Calculated properties

AuCuSn (space group R-3m)
functional: PET-MAD-S 1.6 (machine-learned potential)
incompressibility: 92 GPa

PbRb2S3SeTh (space group Pm), on the lattice of K2ThPbSeS3
functional: PBEsol
remark: without LO-TO splitting
ω_max(Γ): 280 cm-1

ordered ZrS0.25Se1.75 (space group P3m1)
functional: r²SCAN+D3(BJ)
wavenumber of the lowest-lying optical phonon at the Brillouin zone centre (negative if imaginary): 17.33 cm-1

HfTiN (space group Cmmm)
functional: optB88-vdW
V/N: 13.9 Å³ per atom

BiSO3F (space group P21/m)
functional: SevenNet-l3i5 (machine-learned potential)
incompressibility: 47 GPa

ordered Mg0.5Zn0.5Ge0.5Si0.5P2 (space group I-4)
functional: PBEsol+U
V/N: 20.2 Å³ per atom

ordered Mg0.5Hg0.5Te (space group P-4m2), +1% biaxial strain in the (001) plane, other dimensions held
functional: HSE06
calculated smallest valence-to-conduction band gap at the same k-point: 1.304 eV
ΔE vs. the undeformed cell: 1.780 meV atom⁻¹
mean biaxial stress (tension positive): 0.809 GPa

reidite (O4SiZr), +2.4% biaxial strain in the (001) plane
functional: rigid-ion Morse (force field)
V/N: 10.2 Å³ per atom
experiment: unstrained O4SiZr (I41/a): volume = 9.81 Å³/atom (diffraction)

ordered Zn0.25Cd0.75Te (space group R3m)
functional: PET-OMAD-S+D3(BJ) (machine-learned potential)
stiffness matrix element C44: 12.81 GPa
Poisson's ratio (Voigt–Reuss–Hill average): 0.356
polycrystalline longitudinal sound velocity: 3.318 km/s
polycrystalline shear wave velocity: 1.569 km/s
Debye temperature from elastic constants: 166.6 K

O8TiW2 (space group P-3m1)
functional: PET-OMat-S+D3(BJ) (machine-learned potential)
remark: doubtful: the cell is unstable against strain in DFT
incompressibility: 47 GPa

ordered Hf0.25Zr0.5Ti0.25O2 (space group P-42m), +1% biaxial strain in the (100) plane, other dimensions held
functional: HSE06
calculated E_g: 5.08 eV

ordered Ta0.25Nb0.75Mo (space group Pmm2)
functional: HSE06
calculated E_g: 0.00 eV